Calculated properties

Crystal & Symmetry & System & Theory & Remark & Result & expt. \\
\hline
In$_3$Al$_5$Hg$_2$Sb$_8$Te$_2$ & #6 & - & PET-OMAD-S (machine-learned potential) & - & formation energy from the elements -0.1 eV atom⁻¹ & - \\
Au$_3$CuAg$_2$I$_8$ & #5 & - & r²SCAN & - & mean atomic volume 34 Å³ per atom & - \\
fluorite protactinium dioxide & - & - & r²SCAN & - & mean atomic volume 13 Å³ per atom & volume = 14.00 Å³/atom (diffraction) \\
Zn$_2$HfSc & - & (110)-oriented slab, approximately 9 Å thick, with Zr on the outermost Hf sites & r²SCAN & - & density of states within about 0.2 eV of the Fermi energy 0.820 states/eV per atom & - \\
TaNiSr$_2$O$_6$ & #87 & sodium-on-strontium substitution, 1 out of 8 & PBEsol & - & substitutional energy 3.7 eV & - \\
V$_4$K$_3$CsN$_8$ & #115 & - & MACE-MPA-0 (machine-learned potential) & doubtful: the cell and its end members may not have kept one structure & energy of mixing ΔE$_{mix}$ (reference states: CsVN$_2$ and KVN$_2$, both in space group Fd-3m) 3.019 meV/atom & - \\
AlRu$_3$NbTi(010) & #38 & film thickness 6.4 Å & r²SCAN & - & density of states within about 0.2 eV of the Fermi energy 0.607 states/eV per atom & - \\
Co$_2$PbF$_6$ & #162 & - & AM05 & - & maximum local spin moment 2.632 μB & - \\
Y$_4$TeSe$_2$ & #166 & - & r2SCAN+SOC & - & density of states within about 0.4 eV of the Fermi energy 0.570 states/eV per atom & - \\
Pd$_9$Hf$_2$La & #123 & - & HSEsol & - & density of states within about 0.4 eV of the Fermi energy 0.103 states/eV per atom & - \\
CuNiCoTi(110) & #99 & film thickness 6.3 Å & PBEsol & - & surface energy σ 2.2 J/m² & - \\
ScIn4N5 & Cm & neutral N interstitial, 30-atom cell & HSE06 & doubtful & calculated widest DOS gap near the Fermi level E$_F$ 0.740 eV & - \\
FeCo(110) & #221 & film thickness 5.9 Å & HSE12s & doubtful: it includes the strain energy of another functional's geometry & surface energy σ 2.5 J/m² & - \\
InAuSb & #216 & - & HSE06 & - & calculated bandgap 0.0 eV & - \\
Cs2In2As2O & C2/m & (010) surface, 10.8 Å film & HSE06 & - & EA 2.6 eV & - \\
Sc6Bi3SbTe2 & C2 & - & r²SCAN & - & average bond length from Sb to its 6 closest atoms 2.928 Å; average bond length from Bi to its 6 closest atoms 2.980 Å & - \\
IrNiSe4 & C2/m & - & vdW-DF-cx & - & density of states within about 0.4 eV of the Fermi energy 0.478 states/eV per atom & - \\
TaHfSeTe$_3$ & #6 & - & BEEF-vdW & - & density of states within about 0.4 eV of the Fermi energy 0.472 states/eV per atom & - \\
AlNi$_3$Co$_3$Nb & #38 & neutral cobalt monovacancy (site 2 of 2), 32-atom supercell & HSE06 & - & density of states within about 0.4 eV of the Fermi energy 0.373 states/eV per atom; spin polarization around the Fermi energy -17.20 %; net spin magnetic moment per cell 17.19 μB; maximum local spin moment 1.818 μB & - \\
RbNaO & P4/nmm & (100) surface, 8.1 Å film & BLYP+D3(BJ) & - & ionization potential 1.4 eV & - \\
CuNiTe(001) & #129 & film thickness 5.8 Å & PBEsol & doubtful: the k-mesh, or the interpolation on it, may be too coarse & density of states within about 0.2 eV of the Fermi energy 0.923 states/eV per atom & - \\
In$_3$Cu$_2$RhMg$_3$ & - & (10-10)-oriented slab, ~13 Å thick, indexed on the ordered crystal's axes, outermost In replaced by Cd & AM05 & - & WF 3.6 eV & - \\
MnAlSi & Pnma & (010) surface, 9.1 Å film & SCAN+rVV10 & doubtful: the run may have ended in a false, metastable or unconverged electronic or spin state & WF 4.6 eV & - \\
pentavanadium octasulfide (V$_5$S$_8$) & #12 & - & HSE12s & - & maximum local spin moment 1.958 μB & ordered moment = 1.5 μB (for V, neutron diffraction) \\